* rock-salt ScN: RPBE atomic volume 12 A^3/atom [measured: volume 11.39 Å³/atom (diffraction)]
* monoclinic Sn2Cu3Ni3 (space group Pm), uniaxial [001] strain of +0.75%: PBEsol maximum first-shell bond length around nickel 2.823 angstrom, average transverse strain -0.251 %
* trigonal HgMg5Se2Te4 (space group P3m1): PET-MAD-S 1.6 (machine-learned potential) (remark: without LO-TO splitting) highest phonon wavenumber at q = 0 (without LO–TO splitting) 314 1/cm
* cubic SnCs2I6 (space group Fm-3m), +2% uniaxial deformation along [001], cell otherwise fixed: PET-OMAD-S (machine-learned potential) total energy per atom referenced to zero strain 0.744 meV/atom, uniaxial normal stress (compression negative) 0.277 GPa
* GeSi7 (space group P-43m), -3.6% biaxial strain in the (001) plane, other dimensions held: GFN1-xTB (tight binding) lowest optical phonon frequency at Γ (imaginary shown as negative) 66.15 1/cm
* trigonal ordered Si0.5Ge0.5 (space group P3m1), uniaxial [0001] strain of +1%: GFN1-xTB (tight binding) total energy per atom referenced to zero strain 0.881 meV/atom, uniaxial normal stress (compression negative) 1.219 GPa
* Mg2ZnSi2 (space group P2/c): r2SCAN (remark: doubtful) average DOS within approximately ±0.2 eV of the Fermi level 0.151 states/eV per atom
* β-Hf, pressure: 2 GPa: PBE average DOS within approximately ±0.2 eV of the Fermi level 1.863 states/eV per atom, average band velocity magnitude at EF 4.014 10⁵ m/s, single-crystal elastic constant C11 79.65 GPa, single-crystal elastic constant C12 121.9 GPa, single-crystal elastic constant C44 53.42 GPa
* Pd2Te2SeS (space group P3m1), P3m1 order with 25% unlike pairs: PBE (remark: doubtful: it includes the strain energy of another functional's geometry) energy per atom referenced to the P3m1-ordered phase with 50% unlike pairs 27.80 meV/atom
* tetragonal Cd2ZnF2Br4 (space group I4/mmm): PBEsol+U atomic volume 29 A^3/atom
* rhombohedral InS (space group R3m): PBE+D3(BJ) atomic volume 26 A^3/atom [measured: InS (Pnnm): volume 23.29 Å³/atom (diffraction)]
* CsLaAu4O8 (space group I-4): HSE06@PBE calculated minimum direct energy gap 3.158 eV